Calculated properties

At the PBE+D3(BJ) level, a sheet of MgPb3I8 (space group P2/m) (2 layers) shows an electron affinity of 3.57 eV.
According to HSE06@PBE, the (010) surface of HfZrO4 (space group Pc) (15.1 Å film) has an electron affinity of 2.96 eV.
According to MEAM (force field), CaF2-type platinum dialuminide(110) (16.8 Å slab) has a surface energy of 0.84 J m⁻².
At the GGA-PBEsol level, a neutral Sb-on-Zn antisite in Sr₃Zn₄Sb₄ (space group C2/m) (33-atom supercell) shows an average displacement of first-nearest-neighbor atoms away from the defect site of 0.168 Å and a maximum host-atom displacement Δr_max of 0.980 Å.
According to r²SCAN, a substitutional Cd impurity at the Pd site in ThCr2Si2-type LaPd₂As₂ (1 out of 10) has a unit-cell parameter a of 4.298 Å, a cell length c of 10.82 Å, an average nearest-neighbor distance at the 4-coordinate dopant site of 2.711 Å and a ΔV_atom/V_atom of 2.140 %.
According to SCAN, a neutral vacant Ga site (site 4 of 6) in Ga₃P₂As (space group Cm) (36-atom cell, chemical potentials of the pure elements) (remark: doubtful: it includes the strain energy of another functional's geometry) has a defect formation enthalpy ΔHf of 3.80 eV.
At the GGA-PBEsol level, ordered Ta₀.₅Nb₀.₅P₂ (space group Cm) shows a modulus of rigidity (Hill average) of 114.8 GPa, an aggregate Young's modulus Y (VRH) of 281.6 GPa, a VRH Poisson's ratio of 0.227, a longitudinal sound velocity vl (polycrystalline) of 6.781 km s⁻¹, a polycrystalline shear wave velocity of 4.032 km s⁻¹ and a Debye temperature from elastic constants of 532.1 K.
At the SCAN level, SnGeSi₄ (space group P3m1) shows an effective mass of electrons of 0.31 m_e.
At the PBE+D3 level, MgZn₂Cd₂O₅ (space group Cm) shows an effective mass of electrons of 0.12 m_e.
According to PET-OMAD-S (machine-learned potential), AuCu₂Sn(001) (space group Cmcm) (8.8 Å slab) has a surface energy of 0.92 J m⁻².
At the DFT-LDA level, BaSrZrSnO₆ (space group Pmmm) (remark: doubtful: the cell and its end members may not have kept one structure) shows an energy relative to the composition-weighted average of Ba₂ZrSnO₆ and Sr₂ZrSnO₆ in their P4/mmm forms of 1.599 meV atom⁻¹.
According to PET-MAD-S 1.6 (machine-learned potential), thallium(I) iodide(110) (space group Fm3̄m) (15.1 Å slab) has a surface energy of 0.16 J m⁻².
According to PET-MAD-S 1.6 (machine-learned potential), yttrium nickel borocarbide(100) (space group I4/mmm) (5.3 Å slab) has a surface energy of 2.31 J m⁻².
According to GGA-PBEsol, ordered Hf₀.₂Zr₀.₈Se₂(101̄1) (space group R3̄m) (8.5 Å slab) has an ionization potential of 5.53 eV.
At the HSE06@PBE level, a substitutional Mg impurity at the Sr site in calcite-type strontium carbonate (1 out of 8) shows a calculated widest gap in the density of states around EF of 6.325 eV and a calculated energy gap between occupied and unoccupied states of 6.325 eV.
According to r²SCAN+rVV10, an atomically thin sheet of TaSnSe₄ (space group P2/m) (4-layer) has a total density of states (TDOS) at EF of 0.441 states/eV per atom.
At the SevenNet-l3i5 (machine-learned potential) level, CoNiGeSi (space group Pmc2₁) shows an incompressibility of 167 GPa.
According to GGA-PBEsol, a neutral vacant Al site (site 2 of 2) in Al₂B₃N₅ (space group R3m) (40-atom supercell) (remark: doubtful) has a total spin magnetic moment of the cell of 0.082 Bohr magnetons and a maximum spin magnetic moment on a single atom of 0.022 Bohr magnetons.
Measurements on CsAuI3 (I4/mmm) find a = 8.284, c = 12.092 Å (tetragonal distorted perovskite, powder X-ray diffraction). At the GGA-PBE level, mixed-valence perovskite CsAuI₃ shows a crystal density of 5.263 g/cm^3, a ⟨dNN⟩ of 3.004 Å, a unit-cell parameter a of 8.462 Å and a cell length c of 12.52 Å.
At the GGA-PBEsol level, the (001) surface of C11b NbSi2 (space group I4/mmm) (16.3 Å film) shows a D(E) averaged from about 0.2 eV below to about 0.2 eV above EF of 0.322 states/eV per atom.
According to DFT-LDA, fluorite-type Al₂Cu(110) (6.1 Å slab) (remark: doubtful: it includes the strain energy of another functional's geometry) has a surface energy of 1.53 J m⁻².
At the DFT-LDA level, a neutral Ti-on-Ag antisite in BaAg₂TiS₄ (space group I222) (32-atom supercell) (remark: doubtful: the moment doesn't fit the electron count, so bands are partly filled on this k-mesh) shows a calculated widest gap in the density of states around EF of 0.465 eV and a calculated energy gap between occupied and unoccupied states of 0.000 eV.
According to GGA-PBE, TiSiC₂ (space group P6₃mc) has a formation energy of -0.12 eV per atom.
In experiments on GeCrTe3 (R-3), a = 6.826, c = 20.531 Å (layered rhombohedral, hexagonal setting, powder XRD) and the density is 6.091 g/cm³ (trigonal, 293 K, calculated from X-ray cell). At the PBE+D3(BJ) level, GeCrTe₃ (space group R3̄) shows a unit-cell parameter a of 6.822 Å, a cell length c of 19.69 Å, a crystal density of 6.369 g/cm^3, a ⟨dNN⟩ of 2.590 Å and a mean interlayer d-spacing of 6.565 Å.
According to GGA-PBEsol, Bi substituting for Cd (site 2 of 2) in Cd2Hg2ZnTe5 (space group Cm) (1 in 6) has a unit-cell parameter a of 7.985 Å, a unit cell dimension b of 4.574 Å, a cell length c of 18.80 Å, an average nearest-neighbor distance at the 4-coordinate dopant site of 3.027 Å and a ΔV_atom/V_atom of 2.520 %.
At the WC level, the (110) surface of rock-salt CdS (space group Fm-3m) (17.2 Å film) (remark: doubtful: it includes the strain energy of another functional's geometry) shows a surface energy of 0.72 J m⁻².
According to GGA-PBE, Fe₂CoPd(110) (space group P4/mmm) (7.8 Å slab) has a work function of 4.63 eV.
According to GGA-PBEsol, AuScO₂(101̄0) (space group P6₃/mmc) (13.9 Å slab) has a surface energy of 0.79 J m⁻².
According to GGA-PBE, a neutral O interstitial in α-tellurium dioxide (24-atom supercell) has a maximum host-atom displacement Δr_max of 0.329 Å.
At the GGA-PBEsol level, Si₃C (space group R3m) shows a calculated E_gap of 0.00 eV.
At the rev-vdW-DF2 level, YLuB₄C₄ (space group P4/m) shows a D(E) averaged from about 0.4 eV below to about 0.4 eV above EF of 0.165 states/eV per atom.
At the DFT-LDA level, the (010) surface of NbWCN (space group Cm) (7.3 Å film) shows a calculated E_gap of 0.00 eV.